Simulation summary

According to r2SCAN+rVV10, a (01-12)-oriented surface of α-AgAlO2 has a VBM depth below vacuum of 5.33 eV.

According to DFT-r2SCAN, delafossite CuInO2 has a volume of 13.7 Å^3/atom. Experimentally, it has a volume of 13.60 Å³/atom (diffraction).

At the DFT-r2SCAN level, FeCo3Ge (R-3m) shows a bulk modulus K of 204 GPa.

At the r2SCAN+rVV10 level, ordered MoTe0.5Se1.5 (P3m1) shows a calculated band-gap energy of 0.76 eV. In experiments on MoTe0.5Se1.5 (alloy, P63/mmc), the optical gap is 1.42 eV (1 layer, photoluminescence peak).

At the DFT-r2SCAN level, NiIrP (Pnma) shows a modulus of rigidity of 63 GPa and a Young's modulus E of 163 GPa.

According to RPBE, a (201)-oriented surface of Y4GeTe3 (Cmmm) has a nitrogen adsorption energy calculated with the RPBE functional of -0.34 eV.

At the r2SCAN+rVV10 level, ordered CuIn0.5Al0.5Se2 (I-4) shows a formation energy of -0.63 eV per atom.

According to r2SCAN+rVV10, Bi4Sb3Te (Pm) has a magnetic moment per atom of 0.00 μB/atom.

According to DFT-r2SCAN, CuAl2-type FeGe2 has a bulk modulus K of 117 GPa.

At the DFT-r2SCAN level, Pd15TcSe32 (P-1) (remark: the magnetic order is undecided) shows a maximum local magnetic moment of 1.34 μ_B, a Js of 0.02 T, a Fermi-level spin polarization magnitude of 33 % and an E(lowest non-FM order) − E(FM) of 1 meV per magnetic atom.

According to r2SCAN+rVV10, BaSi (Cmcm) has a volume of 31.1 Å^3/atom. In experiments on it, the volume is 30.97 Å³/atom (diffraction).

According to r2SCAN+rVV10, Ag2ZnSiS4 (Pc) has a minimum anti-site pair energy of 0.52 eV.